Computed values

[PET-OMat-S+D3(BJ) (machine-learned potential)] Mo2S3Te (space group P3m1), -0.75% uniaxial strain along [0001]: volume = 18.8 Å³ per atom
[GGA-PBEsol] BaCaCr2O6 (space group P4/mmm), AFM stacking of FM (001) layers: volume = 11.0 Å³ per atom
[PET-OMat-S (machine-learned potential)] Zr3PtS8 (space group R-3m): volume = 22.7 Å³ per atom
[GGA-PBE] hexagonal dinickel phosphide, -3.6% [0001] uniaxial strain: volume = 11.1 Å³ per atom [observed: unstrained Ni2P (P-62m): volume = 11.17 Å³/atom (diffraction)]
[GGA-PBEsol] MgZnSe2 (space group P3m1): volume = 24.3 Å³ per atom
[CHGNet 0.3.0 (machine-learned potential)] Sr2HfZrO6 (space group I4/m), (001) in-plane biaxial strain of -1.5%: volume = 13.8 Å³ per atom
[GGA-PBE] MnFeCo2Ni4 (space group Pmm2), +1% uniaxial strain along [100]: volume = 11.3 Å³ per atom
[SevenNet-0 (machine-learned potential)] ordered FeS0.5Se0.5 (space group P-6m2), under 4 GPa pressure: volume = 12.9 Å³ per atom
[GGA-PBE] TaWN2 (space group P3m1), (0001) in-plane biaxial strain of -0.8%: volume = 12.5 Å³ per atom
[GGA-PBEsol] Pb2P2O7 (space group P21/c): volume = 15.5 Å³ per atom [observed: Pb2P2O7 (P-1): volume = 13.86 Å³/atom (diffraction)]
[r2SCAN meta-GGA] CuPt-ordered InGaSb2 (space group R3m): volume = 32.1 Å³ per atom
[PBE+U] Mg6MnCoO8 (space group P4/mmm): volume = 9.9 Å³ per atom